| Crystal | Space group | Case | Functional | Remark | Result | expt. |
|---|---|---|---|---|---|---|
| Ti-Nb-Ru compound TiNbRu<sub>2</sub> | P4/mmm | - | LDA | - | mean density of states in a window of roughly ±0.2 eV centred on E<sub>F</sub> 0.786 states/eV per atom; average electron speed at the Fermi level 3.392 10⁵ m/s | - |
| VNbCS | R3m | - | PW91 | - | mean density of states in a window of roughly ±0.2 eV centred on E<sub>F</sub> 0.532 states/eV per atom; average electron speed at the Fermi level 3.546 10⁵ m/s | - |
| VTaNbC<sub>3</sub> (vanadium tantalum niobium carbide) | I4mm | - | PBEsol | - | mean density of states in a window of roughly ±0.2 eV centred on E<sub>F</sub> 0.419 states/eV per atom; polycrystalline shear modulus in the Voigt-Reuss-Hill approximation 216.2 GPa; Young's modulus (Voigt–Reuss–Hill average) 529.2 GPa; elastic stiffness constant C<sub>11</sub> 619.7 GPa; elastic stiffness constant C<sub>12</sub> 244.6 GPa; elastic stiffness constant C<sub>13</sub> 123.6 GPa | - |
| B1 LaSe | - | - | rev-vdW-DF2 | - | mean density of states in a window of roughly ±0.2 eV centred on E<sub>F</sub> 0.532 states/eV per atom; average electron speed at the Fermi level 8.048 10⁵ m/s | - |
| Au-In compound AuIn<sub>2</sub> | Fm-3m | +0.8% biaxial strain parallel to (001) | LDA | - | mean density of states in a window of roughly ±0.2 eV centred on E<sub>F</sub> 0.341 states/eV per atom; average electron speed at the Fermi level 11.53 10⁵ m/s | - |
| A15 V<sub>3</sub>Sn | Pm-3n | - | PBEsol | - | mean density of states in a window of roughly ±0.2 eV centred on E<sub>F</sub> 1.454 states/eV per atom; elastic stiffness constant C<sub>11</sub> 224.3 GPa; elastic stiffness constant C<sub>12</sub> 156.9 GPa; elastic stiffness constant C<sub>44</sub> 4.40 GPa | - |
| Nb | Im-3m | uniaxial strain ∥ [110]: -2% | PBE | - | mean density of states in a window of roughly ±0.2 eV centred on E<sub>F</sub> 1.529 states/eV per atom; average electron speed at the Fermi level 5.510 10⁵ m/s | - |
| delta′-LiAl<sub>3</sub> | Pm-3m | - | revTPSS | - | mean density of states in a window of roughly ±0.2 eV centred on E<sub>F</sub> 0.323 states/eV per atom; average electron speed at the Fermi level 11.54 10⁵ m/s | - |
| LaI2 | Fm-3m | - | PBE | - | mean density of states in a window of roughly ±0.2 eV centred on E<sub>F</sub> 1.992 states/eV per atom; average electron speed at the Fermi level 1.340 10⁵ m/s | - |
| HfTiCN | P4/mmm | - | r2SCAN | - | mean density of states in a window of roughly ±0.2 eV centred on E<sub>F</sub> 0.277 states/eV per atom; average electron speed at the Fermi level 7.086 10⁵ m/s; polycrystalline shear modulus in the Voigt-Reuss-Hill approximation 203.0 GPa; Young's modulus (Voigt–Reuss–Hill average) 486.7 GPa; elastic stiffness constant C<sub>11</sub> 555.1 GPa; elastic stiffness constant C<sub>12</sub> 163.4 GPa | - |
| L12 Pt<sub>3</sub>In | - | - | LAK | - | mean density of states in a window of roughly ±0.2 eV centred on E<sub>F</sub> 0.748 states/eV per atom; average electron speed at the Fermi level 4.086 10⁵ m/s | - |
| CaF2-type CoSi<sub>2</sub> | - | uniaxial strain ∥ [001]: -3% | r2SCAN | - | mean density of states in a window of roughly ±0.2 eV centred on E<sub>F</sub> 0.320 states/eV per atom; average electron speed at the Fermi level 7.798 10⁵ m/s; isotropically averaged Drude plasma energy 6.582 eV; in-plane Drude plasma frequency 6.691 eV; intraband plasma energy for polarisation parallel to the c axis 6.359 eV; directionally averaged resistivity–mean free path product 9.261 10⁻¹⁶ Ω m² | unstrained CoSi2 (Fm-3m): plasma energy 5.8 eV (optical) |
| Ti<sub>2</sub>NbCN<sub>2</sub> | P3m1 | - | r2SCAN | - | mean density of states in a window of roughly ±0.2 eV centred on E<sub>F</sub> 0.375 states/eV per atom | - |
| gamma-MoC | P-6m2 | - | r2SCAN | - | mean density of states in a window of roughly ±0.2 eV centred on E<sub>F</sub> 0.186 states/eV per atom; average electron speed at the Fermi level 5.897 10⁵ m/s | - |
| fluorite-type ScH2 | Fm-3m | - | PBE | - | mean density of states in a window of roughly ±0.2 eV centred on E<sub>F</sub> 0.236 states/eV per atom; average electron speed at the Fermi level 5.623 10⁵ m/s | - |
| AlB2-type YB<sub>2</sub> | P6/mmm | -2.4% biaxial strain parallel to (0001) | PBEsol | - | mean density of states in a window of roughly ±0.2 eV centred on E<sub>F</sub> 0.360 states/eV per atom; average electron speed at the Fermi level 5.891 10⁵ m/s; isotropically averaged Drude plasma energy 5.546 eV; in-plane Drude plasma frequency 5.854 eV; intraband plasma energy for polarisation parallel to the c axis 4.871 eV; directionally averaged resistivity–mean free path product 10.19 10⁻¹⁶ Ω m² | - |
| Ni<sub>2</sub>Si (nickel silicide) | I4/mmm | - | revPBE | - | mean density of states in a window of roughly ±0.2 eV centred on E<sub>F</sub> 0.404 states/eV per atom; average electron speed at the Fermi level 6.514 10⁵ m/s | - |
| TaN (tantalum nitride) | P6<sub>3</sub>/mmc | - | PBEsol | - | mean density of states in a window of roughly ±0.2 eV centred on E<sub>F</sub> 0.168 states/eV per atom; average electron speed at the Fermi level 4.359 10⁵ m/s; polycrystalline shear modulus in the Voigt-Reuss-Hill approximation 228.0 GPa; Young's modulus (Voigt–Reuss–Hill average) 566.1 GPa; elastic stiffness constant C<sub>11</sub> 676.5 GPa; elastic stiffness constant C<sub>12</sub> 243.3 GPa | TaN (hcp): Young's modulus 575.6 GPa |
| NbRh3 | Pm-3m | - | PBEsol | - | mean density of states in a window of roughly ±0.2 eV centred on E<sub>F</sub> 0.550 states/eV per atom; average electron speed at the Fermi level 5.323 10⁵ m/s; polycrystalline shear modulus in the Voigt-Reuss-Hill approximation 167.3 GPa; Young's modulus (Voigt–Reuss–Hill average) 419.5 GPa; elastic stiffness constant C<sub>11</sub> 450.5 GPa; elastic stiffness constant C<sub>12</sub> 200.6 GPa | - |
| Ag-Mo compound AgMo | P4/nmm | - | PBE | - | mean density of states in a window of roughly ±0.2 eV centred on E<sub>F</sub> 0.844 states/eV per atom; average electron speed at the Fermi level 3.749 10⁵ m/s | - |
| HfTaSi | Ima2 | - | vdW-DF2 | - | mean density of states in a window of roughly ±0.2 eV centred on E<sub>F</sub> 0.560 states/eV per atom | - |
| TiMo2 | I4/mmm | - | PBEsol | - | mean density of states in a window of roughly ±0.2 eV centred on E<sub>F</sub> 0.759 states/eV per atom; average electron speed at the Fermi level 5.011 10⁵ m/s; polycrystalline shear modulus in the Voigt-Reuss-Hill approximation 94.27 GPa; Young's modulus (Voigt–Reuss–Hill average) 246.0 GPa; elastic stiffness constant C<sub>11</sub> 412.9 GPa; elastic stiffness constant C<sub>12</sub> 106.8 GPa | - |
| Nb<sub>3</sub>TaN<sub>4</sub> (niobium tantalum nitride) | P-6m2 | - | PBE | - | mean density of states in a window of roughly ±0.2 eV centred on E<sub>F</sub> 0.192 states/eV per atom | - |
| Ti2VCN2 | P3m1 | - | PBE | - | mean density of states in a window of roughly ±0.2 eV centred on E<sub>F</sub> 0.460 states/eV per atom | - |
| Mo<sub>3</sub>Si (molybdenum silicide) | Pm-3n | using the V<sub>3</sub>Si cell parameters | PBEsol | - | mean density of states in a window of roughly ±0.2 eV centred on E<sub>F</sub> 0.428 states/eV per atom | - |
| face-centered cubic Hf | - | - | PBE | - | mean density of states in a window of roughly ±0.2 eV centred on E<sub>F</sub> 1.497 states/eV per atom; average electron speed at the Fermi level 4.432 10⁵ m/s; ΔE vs. HCP 70.93 meV per atom | - |
| NbTa<sub>2</sub>C<sub>3</sub> (niobium tantalum carbide) | I4/mmm | - | RPBE | - | mean density of states in a window of roughly ±0.2 eV centred on E<sub>F</sub> 0.293 states/eV per atom | - |
| D022 TaAl<sub>3</sub> | - | -3.6% biaxial strain parallel to (110) | r2SCAN | - | mean density of states in a window of roughly ±0.2 eV centred on E<sub>F</sub> 0.117 states/eV per atom; isotropically averaged Drude plasma energy 1.772 eV; directionally averaged resistivity–mean free path product 64.27 10⁻¹⁶ Ω m²; strain-induced change in total energy 50.50 meV per atom; avg. in-plane stress (+ = tension) -15.42 GPa | - |
| ZrTaCN | P4/mmm | - | PBEsol | - | mean density of states in a window of roughly ±0.2 eV centred on E<sub>F</sub> 0.324 states/eV per atom; average electron speed at the Fermi level 8.843 10⁵ m/s; polycrystalline shear modulus in the Voigt-Reuss-Hill approximation 193.7 GPa; Young's modulus (Voigt–Reuss–Hill average) 478.9 GPa; elastic stiffness constant C<sub>11</sub> 564.6 GPa; elastic stiffness constant C<sub>12</sub> 247.1 GPa | - |
| LiCu<sub>2</sub>Si (lithium copper silicide) | Fm-3m | - | WC | - | mean density of states in a window of roughly ±0.2 eV centred on E<sub>F</sub> 0.222 states/eV per atom; average electron speed at the Fermi level 10.68 10⁵ m/s | - |
| α-Ti | P63/mmc | -1.6% biaxial strain in the (0001) plane | PBEsol | - | mean density of states in a window of roughly ±0.2 eV centred on E<sub>F</sub> 1.060 states/eV per atom; average electron speed at the Fermi level 2.575 10⁵ m/s; isotropically averaged Drude plasma energy 3.871 eV; in-plane Drude plasma frequency 3.758 eV; intraband plasma energy for polarisation parallel to the c axis 4.087 eV; directionally averaged resistivity–mean free path product 11.58 10⁻¹⁶ Ω m² | unstrained Ti (P63/mmc): plasma energy 2.52 eV (Drude fit by eye to infrared optical constants) |
| L12 Ag<sub>3</sub>In | - | -1.5% biaxial (001) strain at constant perpendicular cell length | PBEsol | doubtful | mean density of states in a window of roughly ±0.2 eV centred on E<sub>F</sub> 0.285 states/eV per atom; strain-induced change in total energy 5.081 meV per atom | - |